Calculated properties

Compound; Symmetry; Case; Theory; Remark; Result; experiment
γ-TiAl; -; -; r2SCAN+rVV10; in its own antiferromagnetic order; net magnetic moment μ 0.00 μB/atom; -
SrO2; I4/mmm; -; PBEsol; -; "lattice parameter a 3.516 Å; cell parameter along the c axis 6.616 Å"; a = 5.03 Å (CaC2 type, larger face-centred tetragonal cell)
NaCeP2Se6; P21/c; on the r2SCAN+rVV10 structure; CAM-B3LYP; -; theoretical minimum direct energy gap 5.72 eV; -
A15 Nb3Pb; Pm-3n; -; revTPSS; -; E_f 0.05 eV atom⁻¹; formation enthalpy = -41.6 kJ/mol, or -0.1078 eV/atom (high-temperature direct synthesis calorimetry)
rock-salt BaSe; Fm-3m; -; B3LYP; -; "c33 75.5 GPa; c44 17.2 GPa; c66 17.2 GPa"; -
ThOS; P4/nmm; -; r2SCAN0; -; theoretical energy gap 3.01 eV; optical gap = 2.22 eV (at an unstated temperature, by optical absorption, on a single crystal)
Li3NiCoMnO6; C2; -; PBE+D3; in its own antiferromagnetic order; net magnetic moment μ 0.00 μB/atom; -
tetragonal CsO2; -; -; HSE06; in its own antiferromagnetic order; net magnetic moment μ 0.00 μB/atom; -
CeS; Fm-3m; -; LDA; -; net magnetic moment μ 0.00 μB/atom; -
ErFeO3; Pnma; -; PBE+U; of the electrons alone, at long wavelengths; "refractive index n 2.50; birefringence 0.0832"; -
zincblende InP; F-43m; -; B3LYP; -; E_f -0.39 eV atom⁻¹; formation enthalpy = -0.46 eV/atom (298 K)
C14 ScOs2; -; -; r2SCAN+rVV10; -; mean atomic volume 16.4 Å³ per atom; -
CsB3O5; P212121; -; r²SCAN; -; cohesion energy 6.27 eV atom⁻¹; -
A-La2O3; -; -; PBE0; -; E_f -3.55 eV atom⁻¹; formation enthalpy = -1794.1 kJ/mol (298 K)
CuSO4·5H2O; P-1; -; HSE06; -; net magnetic moment μ 0.05 μB/atom; -
ErAu2; I4/mmm; -; PBEsol; -; mean atomic volume 19.7 Å³ per atom; volume = 19.94 Å³/atom (diffraction)
zircon-type CeVO4; -; -; optB88-vdW; -; theoretical energy gap 0.00 eV; band gap = 1.8 eV (powder, diffuse reflectance)
antifluorite Be2B; Fm-3m; -; r2SCANh; -; "rigidity modulus μ of the isotropic aggregate 114 GPa; E (polycrystalline average) 272 GPa; Poisson coefficient ν in the isotropic approximation 0.197; c11 261 GPa; c12 94.0 GPa; c13 94.0 GPa"; shear modulus = 123 GPa (ceramic, ultrasonic velocity)
BaPd(IO3)4; P1; on the r2SCAN structure; B3LYP; -; theoretical minimum direct energy gap 4.20 eV; band gap = 1.97 eV (UV-vis diffuse reflectance)
AlB2-type VB2; P6/mmm; -; HSE06+D3; -; "c33 615 GPa; c44 282 GPa; c66 339 GPa"; -
Ga2Sn2S5; Pna21; on the r2SCAN structure; HSE06; -; theoretical energy gap 2.34 eV; Ga2Sn2S5 (orthorhombic): band gap = 2.14 eV
AlTi4N3; P63/mmc; -; HSEsol; -; "rigidity modulus μ of the isotropic aggregate 177 GPa; E (polycrystalline average) 423 GPa; Poisson coefficient ν in the isotropic approximation 0.197; c11 475 GPa; c12 123 GPa; c13 120 GPa"; shear modulus = 127 GPa, Young's modulus = 310 GPa (polycrystal, under 1 vol% TiN), Poisson's ratio = 0.22
B1 HfC; -; -; vdW-DF3-opt2; -; lattice parameter a 4.630 Å; a = 4.636 Å (powder, X-ray diffraction)
W; Im-3m; -; r2SCAN+rVV10; -; cohesion energy 8.40 eV atom⁻¹; cohesive energy = 8.8 eV per atom (heat of atomization)
K2AgVS4; Fddd; on the r2SCAN+rVV10 structure; HSE06 with spin-orbit coupling; -; theoretical energy gap 2.32 eV; -
EuPd2Si2; I4/mmm; -; revPBE; -; μ_spin(Eu) 6.66 μ_B; -
La5Ge3; P63/mcm; -; r²SCAN; -; μ_spin(La) 0.14 μ_B; -
xenotime YPO4; -; -; PBE0; -; theoretical energy gap 8.62 eV; optical gap = 8.55 eV (powder, 7 K, exciton peak in VUV luminescence excitation spectrum)
rocksalt KBr; -; -; LAK; -; mean atomic volume 35.1 Å³ per atom; volume = 35.69 Å³/atom (diffraction)
Ti2CS; P63/mmc; -; optB88-vdW; -; bulk modulus K 182 GPa; bulk modulus = 191 GPa (powder, synchrotron X-ray diffraction in a diamond anvil cell to 47 GPa)
B1 CsF; -; -; PBE; -; static relative permittivity 11.1; static permittivity = 8.08 (293 K)
ScRh3; Pm-3m; -; B3LYP; -; mean atomic volume 15.3 Å³ per atom; volume = 14.83 Å³/atom (diffraction)